DFT results

compound  symmetry  system  theory  average volume per atom [Å³ per atom]  measured
V6Ni16As7  Fm-3m, No. 225  -  PBE  12.4  -
Ga3AsSb2  P3m1, No. 156  +2% biaxial strain in the (0001) plane  PBE+D3  28.5  -
Cs2BaZrS4  P-3m1  -  RPBE  33.0  -
Ga3Al2P3Sb2  R3m, No. 160  -  PET-OMat-S (machine-learned potential)  24.4  -
PdCo3Si8  Cmmm, No. 65  -  GFN1-xTB (tight binding)  14.4  -
B2NAs  Cmm2, No. 35  -  PBE+D3(BJ)  13.6  -
Hf5N5O2  C2/m  -0.5% uniaxial strain along [010]  vdW-DF2  12.3  -
fluorite-type titanium hydride  -  -1.5% biaxial strain in the (110) plane  PBE  7.2  unstrained TiH2 (Fm-3m): volume 7.25 Å³/atom (diffraction)
NaLaHf2O6  P4/mmm, No. 123  at 12 GPa  revPBE+U  13.3  -
lanthanum scandate  C2/m, No. 12  -  PBEsol  16.0  LaScO3 (Pnma): volume 13.31 Å³/atom (diffraction)
RuCoNi  P3m1, No. 156  +1% biaxial strain in the (0001) plane  PET-OMat-S (machine-learned potential)  12.2  -
Mo3Sb2  R-3m  at 3 GPa  PET-OMAD-S (machine-learned potential)  18.7  -
CdHgSTe  P4/mmm, No. 123  at 3 GPa  SevenNet-0 (machine-learned potential)  24.5  -
tellurium-I  -  at 1.5 GPa  PBE+D3(BJ)  30.9  Te (P3121) at ambient pressure: volume 33.99 Å³/atom (diffraction)
TeCrO6  Pm, No. 6  -  LDA+U  13.3  -
BP  P-6m2  started as P-6m2  GFN1-xTB (tight binding)  15.9  BP (F-43m): volume 11.68 Å³/atom (diffraction)